Simulation summary

## Mn2V2Se3S3 (Pm)
PBEsol results
atomic volume: 16.2 A^3/atom

## beryllium diphosphide (BeP2) (P21/c)
CHGNet 0.3.0 (machine-learned potential) results
atomic volume: 16.0 A^3/atom

## TiLaNO2 (Pmma)
LAK results
remark: doubtful: the result may have an error that comes from the set-up or the analysis
m_e*: 0.55 m_0

## Ta3NaK2O9 (P-3m1), (0001) biaxial strain, ε = -2.4%
MACE-MPA-0 (machine-learned potential) results
atomic volume: 12.6 A^3/atom

## Zr3V3Ir2 (Pmm2)
r2SCAN+SOC results
remark: doubtful: it includes the strain energy of another functional's geometry
enthalpy of formation: -0.35 eV atom⁻¹

## Ca2GeS3 (C2/c)
LDA results
harmonic mean of the directional hole effective masses: 0.555 m_0
Voigt–Reuss–Hill shear modulus: 36.80 GPa
Young's modulus (Voigt–Reuss–Hill average): 92.62 GPa
isotropic Poisson ratio (VRH): 0.259
speed of sound (longitudinal, polycrystalline): 5.859 km/s

## SnAu2Mn (Fm-3m)
LDA results
net spin moment: 1.01 μB per atom

## GaIn3S4 (Cm), (100) biaxial strain, ε = -1%
HSE06+D3(BJ) results
calculated band gap: 1.96 eV

## nickel germanide (NiGe) (C2/m)
HISS results
density of states within about 0.2 eV of the Fermi energy: 0.215 states/eV per atom

## Pb2Co (Fddd)
PBEsol results
ρ_calc: 12.86 g cm⁻³
avg. NN distance r_NN: 2.754 angstrom
a-axis lattice constant: 5.450 angstrom
b: 10.01 angstrom
lattice parameter c: 17.93 angstrom
avg. NN distance at the Pb site (4 neighbors): 2.821 angstrom

## CaAg6Ga2 (P4/mmm)
r2SCAN+SOC results
atomic volume: 18.9 A^3/atom

## MnMg3O4 (Pmmm)
LDA+U results
maximum spin magnetic moment on a single atom: 4.547 μB

## ZnBeSe2 (Cc)
HSE06 results
atomic volume: 19.9 A^3/atom

## BiAuCs2 (Cmcm), (100) biaxial strain, ε = +3%
M11 results
calculated min. direct gap: 4.850 eV

## SNF3 (Pnma)
r²SCAN results
harmonic mean of the directional hole effective masses: 3.516 m_0

## Hf4SnS10 (C2/m)
PET-OMAD-S+D3(BJ) (machine-learned potential) results
remark: without LO-TO splitting
highest phonon wavenumber at q = 0 (without LO–TO splitting): 338 cm-1

## W5Nb3 (Im-3m), (001) biaxial strain, ε = -3.6%
r²SCAN results
atomic volume: 15.9 A^3/atom

## MoAs2 (C2/m)
r2SCAN+rVV10 results
density of states within about 0.2 eV of the Fermi energy: 0.327 states/eV per atom

## Cu2Y3GdO8 (Amm2), +1% strain applied along the [010] axis
PBEsol results
maximum first-shell bond length around oxygen: 2.255 angstrom
mean ε_trans: -0.204 %

## NaAs4N3O6 (P6/mmm)
rev-vdW-DF2 results
remark: without LO-TO splitting
highest phonon wavenumber at q = 0 (without LO–TO splitting): 2122 cm-1

## ZnPbSn4Se6 (C2/m)
r²SCAN results
ρ_calc: 6.332 g cm⁻³
avg. NN distance r_NN: 2.780 angstrom
a-axis lattice constant: 7.386 angstrom
b: 12.36 angstrom
lattice parameter c: 7.411 angstrom
lattice angle β of the conventional cell: 108.8 degrees

## C18H18Br2N2O2 (P-1)
r2SCAN+D3(BJ) results
atomic volume: 10.0 A^3/atom
observed: volume 10.70 Å³/atom (296 K, diffraction)

## CaPd4O8 (R-3m), -3% biaxial strain in the (0001) plane
BEEF-vdW results
strain energy: 17.07 meV atom⁻¹
average in-plane normal stress (+ tensile, − compressive): -6.315 GPa

## Ni2MnAs (P4/mmm), (001) biaxial strain, ε = -0.8%
r²SCAN results
remark: doubtful
strain energy: 0.809 meV atom⁻¹
average in-plane normal stress (+ tensile, − compressive): -1.470 GPa